Computed values

| crystal | space group | case | method | remark | result | experiment |
|---|---|---|---|---|---|---|
| monoclinic TaNbO$_{5}$ | Pm, #6 | - | HSE06 | - | calculated minimum direct band gap 3.775 eV | - |
| tetragonal Ba$_{2}$SnTiO$_{6}$ | P4mm, #99 | +3% shear strain between [001] and [100] | PBEsol | doubtful | directional harmonic mean hole mass ⟨1/m$_{h}$*⟩⁻¹ 1.113 mₑ | - |
| trigonal HfSnS$_{4}$ | P$\bar{3}$m1, #164 | -1.2% biaxial strain in the (0001) plane | PBE+D3(BJ) | - | calculated minimum direct band gap 1.547 eV | - |
| monoclinic W$_{4}$GeSi$_{7}$ | Pm, #6 | -1.6% biaxial strain in the (001) plane | PBE | - | N(E) within ~0.4 eV of E$_{F}$ 0.143 states/eV per atom; E$_{strain}$ 12.30 meV/atom; average in-plane normal stress (+ tensile, − compressive) -9.030 GPa | - |
| WMoS$_{4}$ | - | two-dimensional structure, +3% uniaxial strain in its plane, at right angles to a shortest lattice vector | Stillinger-Weber (force field) | without LO-TO splitting | top zone-centre optical mode 498 cm-1 | - |
| tetragonal MgCdSn$_{2}$O$_{4}$ | P4mm, #99 | - | rev-vdW-DF2 | doubtful | directional harmonic mean hole mass ⟨1/m$_{h}$*⟩⁻¹ 1.953 mₑ | - |
| monoclinic FeNiP$_{2}$Br$_{2}$ | Pm, #6 | at 6 GPa | PBEsol | - | mean atomic volume 15.6 Å^3/atom | - |
| trigonal InGaSSe | P$\bar{3}$m1, #164 | +2.4% biaxial strain in the (0001) plane | PET-MAD-S 1.6+D3(BJ) (machine-learned potential) | - | mean atomic volume 26.1 Å^3/atom | - |
| L12 Ni3Mn | Pm-3m | - | PBE+D2 | - | magnetic moment 1.19 μB per atom | saturation moment per atom = 1.015 μB (ordered, annealed 3 weeks at 470 C, extrapolated to infinite field and 0 K, specific magnetization) |
| monoclinic ScAlN$_{2}$ | C2/m, #12 | - | PBE | - | calculated minimum direct band gap 1.300 eV | - |
| Sn2SSe | Pmn21 | -1.5% biaxial strain in the (010) plane | rev-vdW-DF2 | - | directional harmonic mean hole mass ⟨1/m$_{h}$*⟩⁻¹ 0.219 mₑ; E$_{strain}$ 3.369 meV/atom; average in-plane normal stress (+ tensile, − compressive) -1.379 GPa | - |
| BiSb$_{3}$Se$_{3}$Te$_{3}$ | - | two-dimensional structure | PBE | doubtful | IP 4.92 eV | - |
| orthorhombic CoNiSi$_{2}$ | Pmn2$_{1}$, #31 | - | rev-vdW-DF2 | - | N(E) within ~0.2 eV of E$_{F}$ 0.333 states/eV per atom | - |
| tetragonal sulfur diiodide | P4$_{2}$/mnm, #136 | - | LDA | - | mean atomic volume 32.4 Å^3/atom | - |
| WMoS3Se | P3m1 | -1.5% uniaxial strain along [0001] | PBE+D3(BJ) | - | mean atomic volume 17.7 Å^3/atom | - |
| B20 RuGe | P2$_{1}$3, #198 | -1.5% biaxial strain in the (001) plane | PBEsol | - | E$_{strain}$ 5.144 meV/atom; average in-plane normal stress (+ tensile, − compressive) -3.967 GPa | - |
| 1T-SnSSe | - | - | HSE06@PBE | - | calculated VBM–CBM gap 1.28 eV | SnSSe (alloy, P-3m1): band gap = 1.59 eV (nanostructure, diffuse reflectance) |
| trigonal AgAuCuSn | P3m1, #156 | -3% biaxial strain in the (0001) plane | r2SCAN | - | calculated VBM–CBM gap 0.00 eV | - |
| hexagonal tantalum monoarsenide | P$\bar{6}$m2, #187 | - | LDA | - | mean atomic volume 16.7 Å^3/atom | - |
| trigonal GST225 | - | +1% uniaxial strain along [1-100], other dimensions held | PBE0@PBE | - | calculated minimum direct band gap 1.040 eV | unstrained Ge2Sb2Te5 (hexagonal, P-3m1): optical gap = 0.5 eV |
| tetragonal PbTiO$_{2}$Se | P4/mmm, #123 | - | vdW-DF-cx | doubtful | shear modulus (VRH average) 58.14 GPa; polycrystalline Young's modulus (Hill) 149.4 GPa; C11 258.2 GPa; C12 154.1 GPa; C13 27.78 GPa; C33 174.6 GPa | - |
| monoclinic NaLiGe$_{2}$ | C2, #5 | - | PBE | - | volumetric mass density 3.455 g/cm^3; mean nearest-neighbour distance 2.679 Å; a-axis lattice constant 10.10 Å; lattice parameter b 5.175 Å; cell length c 9.754 Å; β (conventional cell) 97.61 degrees | - |
| monoclinic CSi$_{2}$O$_{6}$ | C2, #5 | - | mBJ | - | m$_{e}$* 0.60 mₑ | - |
| tetragonal Li$_{4}$BN$_{2}$Cl | P4/mmm, #123 | - | PBE | - | formation enthalpy -0.88 eV/atom | - |